compound; symmetry; system; theory; remark; result; measured
YHgGa2Al; F222; -; PBEsol; -; "mean density of states in a window of roughly ±0.4 eV centred on EF 0.361 states/eV per atom; highest Γ-point phonon frequency of the simulation cell 291.6 1/cm"; -
ZrPtZn; P-62m; -; PBEsol; -; mean density of states in a window of roughly ±0.4 eV centred on EF 0.630 states/eV per atom; -
V3MoS5Se3; P3m1; -; HSE06+D3(BJ); -; "mean density of states in a window of roughly ±0.4 eV centred on EF 0.076 states/eV per atom; DOS spin polarization near EF -46.83 %; largest single-site spin moment (m_max) 1.048 μ_B"; -
BaRh2Cd; R-3m; -; r2SCAN+SOC; -; mean density of states in a window of roughly ±0.4 eV centred on EF 0.705 states/eV per atom; -
Nb3V3Al2; I4mm; -; HSE03; -; "mean density of states in a window of roughly ±0.4 eV centred on EF 0.583 states/eV per atom; highest Γ-point phonon frequency of the simulation cell 342.8 1/cm; enthalpy of mixing ΔH_mix from the P4/mmm end members V3Al and Nb3Al 37.51 meV atom⁻¹"; -
MoSnO2; C2/m; -; HSE06; -; "mean density of states in a window of roughly ±0.4 eV centred on EF 0.200 states/eV per atom; largest single-site spin moment (m_max) 1.863 μ_B"; -
GeSi5C5Sn; P3m1; ε_biax = +1.6% in the (0001) plane; r²SCAN; -; "mean density of states in a window of roughly ±0.4 eV centred on EF 0.093 states/eV per atom; average in-plane stress (tensile positive) 5.380 GPa"; -
TiRu5; Amm2; -; r²SCAN; -; "mean density of states in a window of roughly ±0.4 eV centred on EF 1.077 states/eV per atom; highest Γ-point phonon frequency of the simulation cell 260.2 1/cm"; -
Ni2PdCu3P6; R-3; -; AM05; -; mean density of states in a window of roughly ±0.4 eV centred on EF 0.368 states/eV per atom; -
FeC2N2SeS; Cm; -; PBEsol+SOC; not the ground state; "mean density of states in a window of roughly ±0.4 eV centred on EF 0.471 states/eV per atom; largest single-site spin moment (m_max) 3.383 μ_B; largest absolute orbital contribution to an atom's magnetic moment 0.080 μ_B"; -
CaYAu2Li2; Cm; -; OFR2; -; "mean density of states in a window of roughly ±0.4 eV centred on EF 0.606 states/eV per atom; enthalpy of mixing ΔH_mix from the Imm2 end members CaAuLi and YAuLi -6.135 meV atom⁻¹"; -
YZrZn2; P4/mmm; -; N12; -; mean density of states in a window of roughly ±0.4 eV centred on EF 0.773 states/eV per atom; -
Sr2Ag2PSb; Amm2; -; MS-B86bl; -; mean density of states in a window of roughly ±0.4 eV centred on EF 0.088 states/eV per atom; -
RuGe; Pm-3m; -; HSE06; -; mean density of states in a window of roughly ±0.4 eV centred on EF 0.162 states/eV per atom; -
Ca2Rh3Mg; R-3m; -; HSE06; doubtful: the average over energy may be far from the value at the Fermi level itself, and can even change the other way; mean density of states in a window of roughly ±0.4 eV centred on EF 0.428 states/eV per atom; -
Mg2HfZr7Zn2; I4mm; +3% strain along the [001] axis, no transverse cell relaxation; PBEsol; -; "mean density of states in a window of roughly ±0.4 eV centred on EF 0.952 states/eV per atom; strain energy 4.945 meV atom⁻¹; uniaxial stress (+ tensile, − compressive) 2.570 GPa"; -
ZrZn5; P2/m; -; r2SCAN+SOC; -; mean density of states in a window of roughly ±0.4 eV centred on EF 0.363 states/eV per atom; -
Sc3Rh3FeCo2Cd3; Imm2; -; optB86b-vdW; -; "mean density of states in a window of roughly ±0.4 eV centred on EF 0.876 states/eV per atom; DOS spin polarization near EF -43.44 %; largest single-site spin moment (m_max) 2.416 μ_B"; -
Pd8Si3Ge; I4mm; -; r2SCAN+SOC; -; "mean density of states in a window of roughly ±0.4 eV centred on EF 0.174 states/eV per atom; enthalpy of mixing ΔH_mix from the P4/nmm end members Pd2Si and Pd2Ge 2.537 meV atom⁻¹"; -
Pt (platinum); Fm-3m; -; HSEsol+SOC; -; mean density of states in a window of roughly ±0.4 eV centred on EF 1.117 states/eV per atom; -
L12 MnPt3; Pm-3m; -; PBEsol; -; "mean density of states in a window of roughly ±0.4 eV centred on EF 0.819 states/eV per atom; DOS spin polarization near EF 36.50 %; largest single-site spin moment (m_max) 3.770 μ_B"; ordered moment = 3.6 μB (for Mn, 77 K, neutron diffraction with magnetization)
La2PdIrIn4; Amm2; -; SCAN; -; mean density of states in a window of roughly ±0.4 eV centred on EF 0.556 states/eV per atom; -
WInO4; P21/c; -; r²SCAN; -; mean density of states in a window of roughly ±0.4 eV centred on EF 0.400 states/eV per atom; -
Ca2IrPtZn; Cm; -; optPBE-vdW; -; mean density of states in a window of roughly ±0.4 eV centred on EF 0.364 states/eV per atom; -
Pd6In3Hf2Ga; Cmmm; -; r2SCAN+SOC; -; "mean density of states in a window of roughly ±0.4 eV centred on EF 0.344 states/eV per atom; enthalpy of mixing ΔH_mix from the P4/mmm end members Pd2InHf and Pd2InGa -16.39 meV atom⁻¹"; -
Ag3AlB8; P6/mmm; -; LDA; -; mean density of states in a window of roughly ±0.4 eV centred on EF 0.232 states/eV per atom; -
V2Pd8NiRu; C2/m; +2.4% uniaxial strain along [010], other dimensions held; r2SCAN+SOC; -; mean density of states in a window of roughly ±0.4 eV centred on EF 1.092 states/eV per atom; -
Sc2MoAl3; R-3m; -; SCAN; -; mean density of states in a window of roughly ±0.4 eV centred on EF 0.680 states/eV per atom; -
YScGe2; Pm; -; AM05; -; "mean density of states in a window of roughly ±0.4 eV centred on EF 0.525 states/eV per atom; enthalpy of mixing ΔH_mix from the Cmcm end members ScGe and YGe 27.10 meV atom⁻¹"; -
Ti2Mo2Se5Te3; P3m1; ε_biax = +1% in the (0001) plane; rVV10; -; "mean density of states in a window of roughly ±0.4 eV centred on EF 0.414 states/eV per atom; strain energy 1.677 meV atom⁻¹; average in-plane stress (tensile positive) 1.235 GPa"; -
Ti2TaAl3; P2/m; -; PBEsol; -; mean density of states in a window of roughly ±0.4 eV centred on EF 0.706 states/eV per atom; -
Al4CuIr; I422; -; PBEsol; -; "mean density of states in a window of roughly ±0.4 eV centred on EF 0.398 states/eV per atom; highest Γ-point phonon frequency of the simulation cell 348.7 1/cm"; -